First-principles data

nickel trialuminide (space group R-3m), (11-20) surface, slab thickness = 8.5 Å by EAM (force field) => surface energy per unit area 1.28 J/m^2
lithium oxide (space group Fm-3m), (111) surface, slab thickness = 7.9 Å by HSE06@PBE => valence band maximum below the vacuum level 5.20 eV
ramsdellite manganese dioxide by GGA-PBEsol (remark: not the ground state) => cell length a 8.953 angstrom, cell length b 2.840 angstrom, c-axis lattice parameter 4.643 angstrom, theoretical density 4.890 g/cm^3, mean NN distance 1.881 angstrom, mean interatomic distance between oxygen and its 3 nearest neighbouring atoms 1.890 angstrom; vs experiment: a = 9.32, b = 2.85, c = 4.46 Å (diffraction, on the paper's own axes), density = 4.87 g/cm³ (ramsdellite, X-ray density)
indium gallium aluminum phosphide (InGaAlP3) (space group P3m1), Cd substitutional on In, sublattice concentration 1/4 by HSE03 (remark: doubtful) => total spin magnetic moment of the cell 0.000 Bohr magnetons, highest spin moment of any atom 0.000 Bohr magnetons
GaInAsBi (space group P3m1) by LDA => cell length a 4.333 angstrom, c-axis lattice parameter 7.135 angstrom, theoretical density 6.706 g/cm^3, mean NN distance 2.554 angstrom, minimum interatomic distance 2.448 angstrom
NaReO4 (space group I41/a) by r²SCAN => cell length a 5.345 angstrom, c-axis lattice parameter 11.57 angstrom; vs experiment: a = 5.372, c = 11.741 Å (295 K, neutron powder diffraction)
Nb2Cr2CN (space group P2_1/m), neutral interstitial H atom, supercell of 24 atoms by GGA-PBEsol => DOS within ~0.4 eV of EF 0.446 states/eV per atom
iron (space group Fm-3m), (111) surface, slab thickness = 3.9 Å by MEAM (force field) => surface energy per unit area 2.06 J/m^2; vs experiment: Fe (δ, Im-3m): mean surface energy = 1.91 J/m² (at melting point, in argon, zero creep)